Calculated properties

SrIn4Se7 (Pmn21); r²SCAN+rVV10; mean atomic volume: 30.4 Å³ per atom
Pt3TlO4 (Fm-3m, cubic); r2SCAN; mean atomic volume: 14.2 Å³ per atom
FeTl3Cl6 (Cmc21, orthorhombic); r²SCAN+U+rVV10; mean atomic volume: 32.2 Å³ per atom
Fr3H2Br (P-3m1); r²SCAN+rVV10; mean atomic volume: 38.2 Å³ per atom
Ag2Ba2S3 (C2/m, monoclinic); r²SCAN+rVV10; mean atomic volume: 25.1 Å³ per atom
BeMgLiH5 (C2/c, monoclinic); r2SCAN; mean atomic volume: 9.1 Å³ per atom
Ca5Au (Pnma); r2SCAN; mean atomic volume: 36.7 Å³ per atom
body-centered cubic As; r2SCAN; mean atomic volume: 18.8 Å³ per atom [observed: As (R-3m): volume 21.33 Å³/atom (78 K, diffraction)]
Pu2Tl3Br8 (C2/m, monoclinic); r²SCAN+rVV10; mean atomic volume: 36.1 Å³ per atom
Ba3Si2 (Cmmm, orthorhombic); r2SCAN; mean atomic volume: 37.5 Å³ per atom
Al6Ga12In (R-3m, rhombohedral); r2SCAN; mean atomic volume: 18.5 Å³ per atom
Mo2NbGe6 (C222, orthorhombic); r2SCAN; mean atomic volume: 15.4 Å³ per atom